Simulation summary

Within DFT-PBEsol, In2AlGaO6 (P-6m2, #187) is found to have a formation energy of -2.1 eV per atom.
Heusler Fe$_{2}$SnTi (Fm$\bar{3}$m) (-1.6% biaxial strain parallel to (001)) was studied in DFT-r2SCAN, where its energy relative to the unstrained cell equals 9.525 meV/atom and its mean in-plane stress, positive in tension equals -6.929 GPa.
Within DFT-PBE, BaCd$_{2}$P$_{2}$ (P$\bar{3}$m1) (+0.5% biaxial strain parallel to (11$\bar{2}$0)) (remark: doubtful) is found to have a static dielectric constant of 24.
Within DFT-PBEsol, CrHfN$_{2}$ (P$\bar{6}$m2) (in the HfMoN$_{2}$ lattice) (remark: doubtful) is found to have a density of states within about 0.2 eV of the Fermi level of 0.430 states/eV per atom and a mean Fermi velocity of 1.472 10⁵ m/s.
Within PET-OMat-S (machine-learned potential), Fe$_{2}$H$_{2}$Th (P6/mmm) is found to have an elastic constant C44 of 59.66 GPa, a Poisson's ratio (Hill average) of 0.288, a longitudinal speed of sound in a polycrystal of 4.286 km/s, a transverse speed of sound in a polycrystal of 2.340 km/s and an elastic Debye temperature of 343.1 K.
Within DFT-PBE, PbZrS3 (Pnma) (-3.6% biaxial strain in the (010) plane, other dimensions held) is found to have a mean electron effective mass of 0.78 electron masses.
Within DFT-PBE, Cd5STe4 (R3m) is found to have a formation energy of -0.5 eV per atom.
Within PET-OMat-S (machine-learned potential), a two-dimensional crystal of AgBiCl$_{4}$ (+2% uniaxial strain along the shortest lattice vector) is found to have an energy relative to the unstrained cell of 1.473 meV/atom and a uniaxial stress, positive in tension of 0.462 N/m.
AsGaInN (P3m1) was studied in DFT (LDA), where its formation energy equals 0.1 eV per atom.
Within DFT-PBE, a sheet of Ga2Ge2S5 (on the lattice of Sc2Ge2S5) is found to have an ionization potential of 5.5 eV.
Within DFT-r2SCAN, AsB$_{3}$GaPSb$_{2}$ (Pm) is found to have a density of 5.390 g/cm³, a mean distance to the nearest neighbour of 2.150 Å, a lattice constant a of 6.093 Å, a lattice constant b of 3.592 Å, a lattice constant c of 6.356 Å and a β of the conventional cell of 90.14 °.
Within DFT-PBEsol, FeNbO$_{6}$Pb$_{2}$ (Amm2) (remark: doubtful: it includes the strain energy of another functional's geometry) is found to have a formation energy of -1.7 eV per atom.
Within DFT (LDA), Al$_{3}$AsSb$_{2}$ (P3m1) (+3% (11$\bar{2}$0) biaxial strain, out-of-plane dimension fixed) is found to have an energy relative to the unstrained cell of 20.72 meV/atom and a mean in-plane stress, positive in tension of 3.939 GPa.
Within DFT-PBE, silver monochloride (P6$_{3}$mc) (remark: without LO-TO splitting) is found to have a highest zone-center phonon frequency of 191 cm⁻¹. Experiment gives AgCl (Fm-3m) a highest zone-centre phonon of 105 cm⁻¹ (290 K, far-infrared reflection).
Within BLYP, Si$_{4}$TaTi$_{2}$Zr (Pmmm) (remark: doubtful: it includes the strain energy of another functional's geometry) is found to have a formation energy of -0.2 eV per atom.
LaRu$_{4}$Sb$_{4}$Y (C2/m) (uniaxial strain ∥ [001]: +1.5%) was studied in RPBE, where its theoretical band gap equals 0.0 eV.
CoIrNbNi (Pmmm) was studied in TPSS, where its net magnetic moment equals 0.2 μB per atom.
AsTe (Fm$\bar{3}$m) (+1% (111) biaxial strain, out-of-plane dimension fixed) was studied in DFT (LDA) (remark: doubtful), where its density of states within about 0.2 eV of the Fermi level equals 0.543 states/eV per atom and its mean Fermi velocity equals 14.69 10⁵ m/s.
Within PET-OMat-S (machine-learned potential), CGeSn$_{6}$ (Cm) is found to have a shear modulus (Hill average) of 17.48 GPa, a Young's modulus (Hill average) of 46.00 GPa, a Poisson's ratio (Hill average) of 0.316, a longitudinal speed of sound in a polycrystal of 3.391 km/s, a transverse speed of sound in a polycrystal of 1.760 km/s and an elastic Debye temperature of 190.2 K.
Ca3TiCAs2 (P-6m2) was studied in SevenNet-l3i5 (machine-learned potential) (remark: not the ground state), where its lowest optical phonon at the zone centre (negative if imaginary) equals 65.97 cm⁻¹.
Within DFT-PBE, MgSSeZn (R3m) is found to have a formation energy of -1.0 eV per atom.
GaInP$_{2}$ (P3m1) (P3m1 ordering, 50% unlike pairs) was studied in DFT (LDA), where its energy relative to the P3m1 order with 25% unlike pairs equals -0.184 meV/atom.
N$_{6}$Nb$_{2}$TaV$_{3}$ (Pm) was studied in DFT-PBE, where its density of states within about 0.4 eV of the Fermi level equals 0.174 states/eV per atom.
Within HSE06@PBE, LaP3O8 (Cm) is found to have a theoretical smallest direct gap of 6.996 eV.
Within DFT-PBEsol, AlIn$_{2}$N$_{5}$Sc$_{2}$ (R3m) (uniaxial strain ∥ [0001]: -0.75%) is found to have a hole mass (harmonic mean over directions) of 0.569 m_e, an energy relative to the unstrained cell of 0.792 meV/atom and a uniaxial stress, positive in tension of -2.837 GPa.
Within DFT-PBE, PtS$_{4}$Ti (P2/m) (remark: doubtful: the gap is so narrow that the bands may be inverted) is found to have a hole mass (harmonic mean over directions) of 0.444 m_e.
Within revPBE, Cu$_{3}$Mg$_{3}$S$_{5}$Se (P3m1) (remark: doubtful: it includes the strain energy of another functional's geometry) is found to have a formation energy of -0.6 eV per atom.
Al$_{3}$GaInN$_{5}$ (R3m) was studied in r2SCAN+rVV10 (remark: doubtful), where its hole mass (harmonic mean over directions) equals 1.312 m_e.
Within PET-OMAD-S (machine-learned potential), C$_{2}$Ge$_{2}$Si$_{3}$Sn (Pmm2) (remark: doubtful: it relaxed to a cell whose proportions differ from the given one's by over 8%) is found to have a bulk modulus of 107 GPa.
Within DFT-PBEsol, BaHf$_{2}$O$_{6}$Sr (Fm$\bar{3}$m) (remark: doubtful) is found to have a formation energy of -3.5 eV per atom.
wurtzite gallium(III) antimonide (P6$_{3}$mc) was studied in WC (remark: doubtful: the gap is so narrow that the bands may be crossed or inverted), where its theoretical smallest direct gap equals 0.021 eV. When GaSb (P63mc) is measured, the band gap is 0.84 eV (nanostructure, monochromated valence EELS onset).
Within DFT-r2SCAN, rock-salt vanadium(IV) carbide (Fm$\bar{3}$m) (+1% biaxial strain parallel to (001)) is found to have a density of states within about 0.2 eV of the Fermi level of 0.556 states/eV per atom, a mean Fermi velocity of 4.782 10⁵ m/s, an energy relative to the unstrained cell of 3.955 meV/atom and a mean in-plane stress, positive in tension of 7.046 GPa.